Simulation summary

We ran PBE on hexagonal Fe3 Hf2 Tc1 in No. 194 and found that its largest on-site spin moment is 1.660 μB.
We ran r²SCAN on cubic Al1 Ba2 O6 Os1 in No. 225 (remark: not the ground state; doubtful) and found that its largest on-site spin moment is 1.348 μB.
When rhombohedral Cr1 Fe3 O6 in No. 146 (+2% biaxial strain in the (0001) plane, other dimensions held) is calculated with PBEsol, the largest on-site spin moment is 3.689 μB.
We ran PBEsol on rutile CoF2 (-3% biaxial strain in the (001) plane) and found that its largest on-site spin moment is 2.556 μB, its strain-induced change in total energy is 11.26 meV/atom and its avg. in-plane stress (+ = tension) is -4.951 GPa. In experiments on unstrained CoF2 (rutile, P42/mnm), the ordered moment is 2.57 μB (powder, for Co, neutron diffraction).
We ran PBE on orthorhombic Bi5 K4 Mn1 Rb2 in No. 59 and found that its largest on-site spin moment is 4.000 μB.
We ran PBE on cubic B6 Co21 Nb2 in No. 225 and found that its largest on-site spin moment is 1.600 μB.
We ran r²SCAN on orthorhombic La2 Ni1 O4 in No. 69 (+6.75% shear strain between [001] and [110]) and found that its largest on-site spin moment is 1.496 μB, its strain-induced change in total energy is 14.02 meV/atom and its τ_shear is 4.967 GPa. In the lab, unstrained La2 Ni1 O4 (P42/ncm) shows an ordered moment of 1.7 μB (for Ni, roughly).
When cubic Cr1 F6 K2 Tl1 in No. 225 is calculated with PBEsol, the largest on-site spin moment is 2.389 μB.
We ran PBE on β-Cu2P2O7 in No. 12 and found that its largest on-site spin moment is 0.612 μB.
We ran PBEsol on westerveldite (FeAs) (+0.8% biaxial strain in the (001) plane) and found that its largest on-site spin moment is 0.953 μB, its strain-induced change in total energy is 1.501 meV/atom and its avg. in-plane stress (+ = tension) is 2.382 GPa. In experiments on unstrained FeAs (MnP type, Pnma), the ordered moment is 0.5 μB (for Fe, double helix magnetic order).
We ran r²SCAN on tetragonal Ba2 Mn1 O6 Tc1 in No. 139 and found that its largest on-site spin moment is 4.390 μB.
We ran optB86b-vdW+U on cubic Cr2 O4 Zn1 in No. 227 (+2.4% biaxial strain in the (001) plane) (remark: not the ground state) and found that its largest on-site spin moment is 2.938 μB.
When orthorhombic Fe1 Li1 O4 P1 in No. 62 (-3% biaxial strain in the (001) plane) is calculated with r²SCAN (remark: not the ground state), the largest on-site spin moment is 3.651 μB. Measurements on unstrained Fe1 Li1 O4 P1 (Pnma) find an ordered moment of 4.09 μB (for Fe).
We ran PBEsol on hexagonal Mn1 O7 P2 in No. 176 (spins ferromagnetic) and found that its largest on-site spin moment is 2.355 μB.
When monoclinic F11 Fe1 Hf2 Li1 in No. 12 is calculated with r²SCAN, the largest on-site spin moment is 3.720 μB.
When MgMnOSe in Pm (-1% biaxial strain in the (010) plane) is calculated with PBE, the largest on-site spin moment is 3.891 μB, the strain-induced change in total energy is 1.548 meV/atom and the avg. in-plane stress (+ = tension) is -1.624 GPa.